Calculated properties

Formula & Symmetry & Case & Functional & Remark & Volume [Å^3/atom] & experiment \\
\hline
monoclinic TlTiSe₂ & C2/c & - & GGA-PBEsol & - & 27.7 & - \\
hexagonal YZnSn & P6₃/mmc & - & PET-OMAD-S (machine-learned potential) & - & 22.2 & - \\
orthorhombic AgIn₅ & Cmmm & (100) biaxial strain, ε = +0.8% & PET-OMat-S (machine-learned potential) & doubtful: it relaxed to a cell whose proportions differ from the given one's by over 8% & 25.7 & - \\
orthorhombic carborundum (SiC) & Pnnm & - & GGA-PBEsol & - & 10.9 & SiC (R3m): volume 10.33 Å³/atom (diffraction) \\
tetragonal Zn₃HfSnO₇ & I4mm & - & GGA-PBEsol & - & 12.7 & - \\
MgNi5Sn & P4/mmm & - & PET-OMat-S (machine-learned potential) & - & 13.7 & - \\
TaTiMoPd & P4mm & - & BEEF-vdW & - & 16.5 & - \\
hexagonal ScFeSb & P6₃mc & - & SevenNet-0 (machine-learned potential) & doubtful: it relaxed to a cell whose proportions differ from the given one's by over 8% & 18.5 & - \\
cubic xenon (Xe) & Fm3̄m & - & PET-OMat-S+D3(BJ) (machine-learned potential) & - & 62.8 & - \\
ZnGd3O & R-3m & - & SevenNet-0 (machine-learned potential) & - & 21.9 & - \\
monoclinic BaBiAlS₄ & C2/m & - & GGA-PBEsol & - & 27.7 & - \\
monoclinic In₂Se₃S₂ & Cm & - & r2SCAN+D3(BJ) & - & 25.4 & - \\
SiTe2 & Pa-3 & -0.8% uniaxial strain along [111] & r²SCAN & - & 26.1 & - \\
tetragonal Ta₅W₄Al & P4/mmm & - & GGA-PBEsol & - & 16.5 & - \\
orthorhombic Ti₃Mo₅ & Cmmm & - & r²SCAN & - & 15.7 & - \\
CuAl & Pm-3m & - & N12 & - & 12.7 & CuAl (C2/m): volume 14.03 Å³/atom (diffraction) \\
Ru3RhCo6 & P3m1 & +4.5% uniaxial strain along [1-100] & r²SCAN & doubtful & 12.3 & - \\
Bi2WO6 & Aea2 & -2% biaxial strain in the (100) plane & MACE-MPA-0 (machine-learned potential) & - & 14.2 & unstrained Bi2WO6 (Pca21): volume 13.55 Å³/atom (diffraction) \\
orthorhombic Ta₃Co₅ & Cmmm & 4 GPa & GGA-PBEsol & - & 12.5 & - \\
orthorhombic Pb₃SeTe₂ & Cmmm & 8 GPa & GGA-PBEsol & - & 25.1 & - \\
Ga5H9 & I4mm & - & r2SCAN+D4 & - & 16.0 & - \\
tetragonal FeCo₂Ga₄ & I4/mmm & - & PET-OMat-S (machine-learned potential) & - & 13.4 & - \\
orthorhombic ordered Hf₀.₂₅Ti₀.₇₅Ge & Pmmm & - & r²SCAN & - & 16.7 & - \\
monoclinic TaNb₃AsP₃ & Cm & (001) biaxial strain, ε = -4.5% & GGA-PBEsol & - & 15.1 & - \\